Benchmark for Ti2Sn (P63/mmc)

Lattice constant a: calculated: DFT (PBEsol) 4.691 Å; DFT (r2SCAN) 4.73 Å; DFT (PBE) 4.752 Å | lab: 4.653 Å (Ni2In type); 4.65 Å (hP6)
Lattice constant c: calculated: DFT (PBE) 5.641 Å; DFT (r2SCAN) 5.621 Å; DFT (PBEsol) 5.566 Å | lab: 5.7 Å (Ni2In type)
Volume: calculated: MS2 17.93 Å³/atom; DFT (PBE) 18.41 Å³/atom; rMS-RPBEl 18.27 Å³/atom; SCAN 17.96 Å³/atom; hybrid DFT (HSE06) 17.92 Å³/atom; DFT (PBEsol) 17.68 Å³/atom; SevenNet-0 (machine-learned potential) 18.53 Å³/atom; PET-OMat-S (machine-learned potential) 18.41 Å³/atom; OFR2 17.86 Å³/atom; DFT (LDA) 17.17 Å³/atom; WC 17.71 Å³/atom; optB88-vdW 18.22 Å³/atom; DFT (r2SCAN) 18.19 Å³/atom; HSE12 17.81 Å³/atom | lab: 17.81 Å³/atom (diffraction)